Calculations on Cd3ZnS2Se2 (R3m) (+1.5% isotropic strain within the (11-20) plane) with Stillinger-Weber (force field) yield an energy difference ΔE with respect to the unstrained lattice of 4.336 meV/atom and a half-trace of the in-plane stress tensor (compression negative) of 1.825 GPa. With DFT-r2SCAN, we obtain for TaPbSe2 (P-6m2) (pressurized to 2 GPa) a cell volume per atom of 23.9 Å³ per atom. Experiment gives TaPbSe2 (P-6m2) at ambient pressure a volume of 23.96 Å³/atom (diffraction).